First-principles data

Crystal	Space group	System	Functional	Remark	Computed E_gap [eV]	lab value
VNi2	I4/mmm	lattice fixed to that of TaNi2	DFT-PBE	-	0.00	-
ZnCdCl4	-	nanosheet	DFT-HSE06	-	5.69	-
Zn3P2O8	C2/c	uniaxially strained by +2.4% along [001]	HSE06@PBE	-	5.28	-
Pb4Zr2Sb2O13	Imm2	at p = 6 GPa	HSE06@PBE	-	2.51	-
Ge3Sn3N8	P-6	-	LAK	-	1.26	-
La2YAl3O9	P4/mmm	(001)-plane biaxial strain: +1.5%, cell clamped out of plane	LAK	-	3.69	-
Ge3Si3N8	R3	-0.8% biaxial strain in the (0001) plane	DFT (LDA)	-	3.31	-
WSSe	P-3m1	uniaxially strained by +0.75% along [11-20]	PBE+D3(BJ)	-	0.72	WSSe (P3m1): optical gap 1.84 eV (film, 1 layer, photoluminescence band centre)
Ga2AlP3	P3m1	uniaxially strained by -2.4% along [1-100]	DFT (LDA)	-	1.21	-
TaAs	I41md	-2.25% biaxial strain in the (001) plane, other dimensions held	HSE03	-	0.00	-
MgZnTe2	R3m	at p = 0.5 GPa	HSE06@PBE	-	2.24	-
B2NP	P-6m2	-	vdW-DF	-	0.22	-
Ga2PAs	Pm	+2.4% biaxial strain in the (010) plane	HSE06@PBE	-	1.55	unstrained GaP0.5As0.5 (alloy, F-43m): band gap 2.05 eV
BAl3As4	P-4m2	-	HSE06@PBE	-	1.60	-
Ga4Te3Se	P3m1	-	r²SCAN+D3(BJ)	-	0.75	-
TiBr2	-	nanosheet, ε = +2.4% along the shortest lattice translation, zero transverse strain	DFT-PBEsol	-	0.18	-
TaMo2ReS8	Pmm2	-1.5% isotropic strain within the (010) plane	r²SCAN+D3(BJ)	-	0.80	-
HfZrSn2Se8	-	sheet, -2.4% uniaxial strain along a shortest lattice vector	DFT-HSE06	doubtful: the step to a band edge, which was taken from another method's bands, may not hold here	0.00	-
PbSiO4	I4_1md	-	HSE06@PBE	-	1.99	-
LaNaTa2O7	I-4m2	-	DFT-HSE06	-	3.82	-
NaY3S3TeSe	P-6	-	HSE06@PBE	-	2.16	-
CdZn2O3	Cm	-	HSE06@PBE	-	1.76	-
GaAlN2	R-3m	at p = 6 GPa	HSE06@PBE	-	3.83	-
Cd4HgS5	Imm2	-	HSE06@PBE	-	1.66	-